{"compound": "orthorhombic La2FeGe6", "space_group": "Amm2", "method": "r²SCAN", "volume [Å³/atom]": 21.8}
{"compound": "PdVO3(SO4)", "space_group": "P21", "method": "r²SCAN+rVV10", "density [g/cm³]": 3.54, "energy above competing phases [meV/atom]": 75, "cohesive energy [eV/atom]": 4.72}
{"compound": "triclinic KLiS2O7", "space_group": "P1", "system": "gap: HSE06, wavelength: 589, thickness: 500", "method": "r²SCAN with independent particles and HSE06's gap, where absorption reaches 1 per μm", "remark": "by direct transitions alone, 1.19 eV above the indirect gap", "photon energy at which absorption reaches 1 per μm [eV]": 8.72}
{"compound": "ScPtGa2", "space_group": "Cmcm", "method": "r²SCAN", "net moment [μB/atom]": 0.00}
{"compound": "cubic TaCo2Be", "space_group": "Fm-3m", "method": "PBE", "density [g/cm³]": 10.77, "energy above competing phases [meV/atom]": 15, "cohesive energy [eV/atom]": 5.74, "states at Fermi level [per eV per atom]": 0.45}
{"compound": "cubic AcIrS", "space_group": "P2_13", "method": "r²SCAN", "energy of formation [eV/atom]": -1.11}
{"compound": "L10 FePt", "space_group": "P4/mmm", "method": "r²SCAN", "bulk modulus [GPa]": 218, "measured": "FePt (L1_0 tetragonal, P4/mmm): bulk modulus = 231 GPa (300 K, high-pressure synchrotron powder XRD)"}
{"compound": "LiZn2AlS4", "space_group": "I-42m", "method": "G0W0@r²SCAN", "theoretical excess of the least direct gap over the band gap by G0W0, before the exciton [eV]": 0.00}
{"compound": "triclinic Be2ZrB2O7", "space_group": "P1", "method": "a learned potential, on a structure that the potential relaxed and DFT didn't", "volume by a learned potential, on a structure that it relaxed and DFT didn't [Å³ per atom]": 8.68, "formation energy by a learned potential, on a structure that it relaxed and DFT didn't [eV per atom]": -2.944, "energy above rivals by a learned potential, on a structure that it relaxed and DFT didn't [meV per atom]": 200}
{"compound": "trigonal Sn2C8(P2O7)", "space_group": "P-3", "method": "r²SCAN+rVV10", "density [g/cm³]": 2.90, "energy above competing phases [meV/atom]": 58, "cohesive energy [eV/atom]": 6.19, "states at Fermi level [per eV per atom]": 0.00}
{"compound": "tetragonal Co3Ga2Al", "space_group": "P4/mmm", "method": "r²SCAN", "density [g/cm³]": 8.21, "energy above competing phases [meV/atom]": 3, "cohesive energy [eV/atom]": 4.21, "states at Fermi level [per eV per atom]": 0.23}
{"compound": "B2 caesium chloride", "method": "an optimally tuned hybrid (PBE-based)", "tuned share of exact exchange at short range [%]": 46.4, "spread of the Wannier function that it's tuned on [Å²]": 1.88}